Simulation summary

PBEsol predicts that a (11-20)-oriented Mo2N4TiV surface (P3m1) (4.2 Å film) has a γ_surf of 2.8 J m-2. r²SCAN predicts that a substitutional Cu impurity at the Ge site (Cu_Ge) (site 2 of 3) in calcium metagermanate wollastonite (P-1) (1 in 6) has a substitutional energy of 6.3 eV. r2SCANh gives a neutral S interstitial (S_i) in AlCrLa3S7 (P63) (24-atom cell) (remark: doubtful: the cells may differ in a second way, such as a distortion that only some of them made, so their differences needn't come from the stated change) a calculated energy gap between occupied and unoccupied states of 1.390 eV. PBEsol+SOC gives a (110)-oriented Ag2BaSe2SiTe2 surface (Fmm2) (3.6 Å film) an E_vac − E_CBM of 3.5 eV. HSE06 predicts that a (001)-oriented AuCu2 surface (I41/amd) (5.7 Å film) (remark: doubtful: it includes the strain energy of another functional's geometry) has a γ_surf of 1.1 J m-2. PBEsol gives a neutral Sc vacancy (site 3 of 3) in Sc4TeSe3 (Pmmm) (32-atom cell, from the pure elements) a ΔEf of 0.5 eV. PET-MAD-S 1.6 (machine-learned potential) gives Sn4Y3 (Cmcm) a Voigt–Reuss–Hill shear modulus of 35.04 GPa, an E_Hill of 88.34 GPa, a max. Γ phonon freq. (computed cell) of 178.1 1/cm, a VRH Poisson's ratio of 0.260, a polycrystalline P-wave velocity of 4.107 km s⁻¹ and a polycrystalline transverse sound velocity of 2.337 km s⁻¹. HSE12 gives the (11-20) surface of MgCdHg2Te4 (R3m) (6.9 Å film) an E_vac − E_CBM of 3.6 eV. PBEsol gives a substitutional Pb impurity at the vanadium site (Pb_V) in NbO4V (C2/c) (1 in 4) an electronic DOS in a window of about ±0.4 eV centered on the Fermi energy of 0.340 states/eV per atom, a degree of spin polarisation around EF of 90.25 %, a total magnetization of the cell of 5 μB and a maximum site-projected spin moment of 1.355 μB. PET-OMAD-S (machine-learned potential) gives a neutral Ta vacancy (V_Ta) (14-fold site) in CuRu4Ta3 (Pmmm) (32-atom cell, from the pure elements) a ΔEf of 2.4 eV. MACE-MPA-0 (machine-learned potential) gives GdScO3 (P21/m) a Voigt–Reuss–Hill shear modulus of 42.25 GPa, an E_Hill of 106.9 GPa, a VRH Poisson's ratio of 0.265, a polycrystalline P-wave velocity of 4.835 km s⁻¹, a polycrystalline transverse sound velocity of 2.733 km s⁻¹ and a Debye temperature from elastic constants of 369.5 K. In experiments on GdScO3 (Pnma), the longitudinal speed of sound is 6.567 km/s and the transverse speed of sound is 3.554 km/s. Hartree-Fock gives a substitutional H impurity at the O site (H_O) (2-fold site) in ordered Rb1.5Na0.5WO4 (P-3m1) (1 in 16) (remark: doubtful) a calculated maximum gap around the Fermi energy of 9.767 eV. r²SCAN gives CGe5PbSi4Sn (R3) a calculated E_gap of 0.0 eV. HSE12s predicts that the (110) surface of BaZnIn4 (Cmcm) (4.5 Å film) (remark: doubtful: it includes the strain energy of another functional's geometry) has a γ_surf of 0.6 J m-2. r2SCAN+SOC gives a (10-11)-oriented Pd2SnTi2 surface (R-3m) (3.7 Å film) an electronic DOS in a window of about ±0.2 eV centered on the Fermi energy of 0.901 states/eV per atom, a maximum site-projected spin moment of 0.761 μB and a largest orbital moment magnitude on any atom of 0.017 μB. PET-OMat-S (machine-learned potential) gives GaMnNi2 (I4/mmm) a volume of 12 Å³ per atom. r2SCAN+rVV10 predicts that ScCr6Ge6 (P6/mmm) has an electronic DOS in a window of about ±0.4 eV centered on the Fermi energy of 0.676 states/eV per atom. r²SCAN predicts that the (11-20) surface of SrCaNCl (R3m) (11.2 Å film) has a calculated E_gap of 1.4 eV. HSE06 predicts that HfPtZn (P-62m) has an incompressibility of 164 GPa. EAM (force field) gives Ag9Cu2Ti16 (C2/m) (close pair) an energy of the pair relative to the two isolated defects of 0.066 eV. HSE06 predicts that Br2Ca3ClP (P4/mmm) has an incompressibility of 40 GPa. PBEsol predicts that fergusonite LuNbO4 (C2/c) has an a-axis length of 6.941 Å, a b of 10.78 Å, a lattice constant c of 5.026 Å and a conventional unit cell angle β of 131.7 °. As measured, it has a = 6.981, b = 10.827, c = 5.041 Å (single crystal, single-crystal X-ray diffraction, on the paper's own axes). PBEsol gives ordered Ta0.5Nb0.5Co2 (Cmc21) (remark: doubtful) a total magnetic moment per atom of 0.1 Bohr magnetons per atom. SOGGA gives a neutral W-on-Mo antisite in Zr2WMoC4 (P2/m) (32-atom cell) an electronic DOS in a window of about ±0.4 eV centered on the Fermi energy of 0.308 states/eV per atom.